First-principles data

compound & symmetry & system & experiment & method & wave-like tunneling fraction of κ$_L$ at room temperature from the Boltzmann transport equation with a machine learning potential [%] & Γ$_{4ph}$/Γ$_{total}$ of heat-carrying modes (300 K, BTE, ML potential) [%] & thermal-conductivity-weighted median phonon mean free path at room temperature from the BTE with a machine-learning interatomic potential [nm] & κ$_L$ along a at room temperature (MLIP, BTE) [W/m·K] & κ$_{lat}$ along the b axis at room temperature from the phonon Boltzmann equation with a machine-learned potential [W/m·K] & lattice thermal conductivity along the c axis at room temperature (BTE, MLIP) [W/m·K] \\
\hline
RbCu$_3$O$_2$ & P$\bar{3}$m1, trigonal & temperature: 300 & - & Boltzmann equation in PET-MAD, on a structure that the potential relaxed and DFT didn't & 15.15 & 19.0 & 2.4 & 1.45 & 1.45 & 0.54 \\
Ca$_3$Sb$_2$O$_6$ & P2$_1$/c, monoclinic & temperature: 300 & - & Boltzmann equation in PET-MAD, on a structure that the potential relaxed and DFT didn't & 28.83 & 5.9 & 17.4 & 1.47 & 1.33 & 1.78 \\
Be$_2$B$_2$O$_5$ & P2$_1$, monoclinic & temperature: 300 & - & Boltzmann equation in PET-MAD, on a structure that the potential relaxed and DFT didn't & 0.36 & 1.8 & 151.2 & 70.45 & 106.55 & 66.69 \\
LuS2 & P-1 & temperature: 300 & - & Boltzmann equation in PET-MAD, on a structure that the potential relaxed and DFT didn't & 1.97 & 5.7 & 34.1 & 4.84 & 4.89 & 3.59 \\
BeSnP$_2$ & I$\bar{4}$2d, tetragonal & temperature: 300, grain: 20 & - & Boltzmann equation in PET-MAD, on a structure that the potential relaxed and DFT didn't & 0.32 & 7.4 & 395.9 & 34.02 & 34.02 & 30.89 \\
TeO$_3$ & R$\bar{3}$c, rhombohedral & temperature: 300 & - & Boltzmann equation in PET-MAD, on a structure that the potential relaxed and DFT didn't & 1.00 & 2.0 & 93.7 & 50.69 & 50.69 & 77.71 \\
Ni5SO8 & R-3m & temperature: 300 & - & Boltzmann equation in PET-OMat, on a structure that the potential relaxed and DFT didn't & 14.36 & 6.5 & 20.1 & 2.86 & 2.86 & 3.22 \\
GaBO$_3$ & R$\bar{3}$c, rhombohedral & temperature: 300 & - & Boltzmann equation in PET-MAD, on a structure that the potential relaxed and DFT didn't & 2.45 & 3.4 & 29.7 & 14.95 & 14.95 & 16.27 \\
Lu$_2$MgO$_4$ & Fd$\bar{3}$m, cubic & temperature: 300 & - & Boltzmann equation in PET-OMat, on a structure that the potential relaxed and DFT didn't & 4.05 & 3.4 & 114.5 & 12.47 & 12.47 & 12.47 \\
KBaMg2SiAs & P4mm & temperature: 300 & - & Boltzmann equation in PET-MAD, on a structure that the potential relaxed and DFT didn't & 2.12 & 7.6 & 37.3 & 4.27 & 4.27 & 1.90 \\
Zn$_3$Si$_2$O$_7$ & P2$_1$, monoclinic & temperature: 300 & - & Boltzmann equation in PET-MAD, on a structure that the potential relaxed and DFT didn't & 4.00 & 9.0 & 56.3 & 6.34 & 8.10 & 5.43 \\
LiBaH$_3$ & Pm$\bar{3}$m, cubic & temperature: 300 & - & Boltzmann equation in PET-MAD, on a structure that the potential relaxed and DFT didn't & 3.00 & 25.0 & 111.3 & 6.81 & 6.81 & 6.81 \\
AuGaTe2 & Ibam & temperature: 300 & - & Boltzmann equation in PET-MAD, on a structure that the potential relaxed and DFT didn't & 3.74 & 21.1 & 12.6 & 1.76 & 0.32 & 1.92 \\
MgZnSe2 & I-42d & temperature: 300 & - & Boltzmann equation in PET-MAD, on a structure that the potential relaxed and DFT didn't & 1.15 & 12.6 & 173.8 & 15.63 & 15.63 & 15.26 \\
GdYO$_2$H$_2$ & R3m, rhombohedral & temperature: 300 & - & Boltzmann equation in PET-OMat, on a structure that the potential relaxed and DFT didn't & 0.85 & 5.1 & 87.7 & 15.82 & 15.82 & 13.82 \\
CaMg$_2$Bi$_2$ & P$\bar{3}$m1, trigonal & temperature: 300 & thermal conductivity 2.9 W/(m K) (polycrystal, 302 K, less the electrons' part) & Boltzmann equation in PET-MAD, on a structure that the potential relaxed and DFT didn't & 1.14 & 14.4 & 53.6 & 3.90 & 3.90 & 3.62 \\
TlBiHf$_2$B$_4$O$_{12}$ & R$\bar{3}$, rhombohedral & temperature: 300 & - & Boltzmann equation in PET-MAD, on a structure that the potential relaxed and DFT didn't & 18.90 & 8.7 & 9.1 & 2.12 & 2.12 & 0.56 \\
Cs$_2$HfO$_3$ & Cmcm, orthorhombic & temperature: 300 & - & Boltzmann equation in PET-MAD, on a structure that the potential relaxed and DFT didn't & 13.60 & 21.3 & 3.2 & 0.71 & 0.78 & 2.60 \\
Sm$_3$AsO$_7$ & C2/m, monoclinic & temperature: 300 & - & Boltzmann equation in PET-OMat, on a structure that the potential relaxed and DFT didn't & 21.21 & 5.9 & 50.6 & 2.65 & 1.67 & 2.35 \\
CaAs$_2$O$_6$ & P$\bar{3}$1m, trigonal & temperature: 300 & - & Boltzmann equation in PET-MAD, on a structure that the potential relaxed and DFT didn't & 2.21 & 3.5 & 37.8 & 22.44 & 22.44 & 7.79 \\
NaAlSi$_7$P$_2$ & R3m, rhombohedral & temperature: 300 & - & Boltzmann equation in PET-MAD, on a structure that the potential relaxed and DFT didn't & 1.13 & 16.0 & 30.9 & 18.74 & 18.74 & 1.73 \\
ilmenite-type KSbO$_3$ & - & temperature: 300 & - & Boltzmann equation in PET-MAD, on a structure that the potential relaxed and DFT didn't & 3.57 & 4.1 & 33.6 & 7.54 & 7.54 & 3.16 \\
VBO4 & I-4 & temperature: 300 & - & Boltzmann equation in PET-MAD, on a structure that the potential relaxed and DFT didn't & 4.81 & 28.2 & 10.4 & 9.03 & 9.03 & 6.29 \\
NaTaO$_2$ & P6$_3$/mmc, hexagonal & temperature: 300 & - & Boltzmann equation in PET-MAD, on a structure that the potential relaxed and DFT didn't & 0.26 & 7.5 & 67.2 & 63.05 & 63.05 & 8.79 \\
CuO & P4$_2$/mmc, tetragonal & temperature: 300 & CuO (C2/c): thermal conductivity 17.7 W/(m K) (ceramic, 310.9 K), thermal conductivity 17.7 W/(m K) (ceramic, 311 K, bulk density 6.76 g/cm3) & Boltzmann equation in PET-OMat, on a structure that the potential relaxed and DFT didn't & 1.10 & 9.4 & 60.5 & 29.50 & 29.50 & 23.77 \\
RbGaGe$_{10}$Si$_6$ & F$\bar{4}$3m, cubic & temperature: 300 & - & Boltzmann equation in PET-MAD, on a structure that the potential relaxed and DFT didn't & 2.75 & 10.7 & 174.9 & 5.14 & 5.14 & 5.14 \\
Sc$_6$TeO$_{12}$ & R$\bar{3}$, rhombohedral & temperature: 300 & - & Boltzmann equation in PET-MAD, on a structure that the potential relaxed and DFT didn't & 20.32 & 6.0 & 5.2 & 2.63 & 2.63 & 3.27 \\
CdSbP & P41 & temperature: 300 & - & Boltzmann equation in PET-MAD, on a structure that the potential relaxed and DFT didn't & 3.52 & 8.8 & 69.3 & 1.83 & 1.83 & 1.89 \\
KCaBr$_3$ & Pnma, orthorhombic & temperature: 300 & - & Boltzmann equation in PET-MAD, on a structure that the potential relaxed and DFT didn't & 33.62 & 21.2 & 3.2 & 0.65 & 0.70 & 0.56 \\
AgGaTe2 & I-42d & temperature: 300 & thermal conductivity 1 W/(m K) (chalcopyrite, 300 K) & Boltzmann equation in PET-MAD, on a structure that the potential relaxed and DFT didn't & 3.38 & 20.3 & 99.7 & 2.45 & 2.45 & 2.34 \\
Mg$_3$Sb$_2$ & P2/m, monoclinic & temperature: 300 & Mg3Sb2 (P-3m1): thermal conductivity 1.55 W/(m K) (single crystal, in the basal plane, steady state below 300 K), thermal conductivity 1.4 W/(m K) (300 K) & Boltzmann equation in PET-MAD, on a structure that the potential relaxed and DFT didn't & 35.59 & 14.9 & 3.8 & 0.49 & 0.83 & 0.45 \\
LiBaSr$_4$SbTe$_4$ & P4/nmm, tetragonal & temperature: 300 & - & Boltzmann equation in PET-MAD, on a structure that the potential relaxed and DFT didn't & 5.21 & 13.8 & 20.6 & 5.03 & 5.03 & 2.73 \\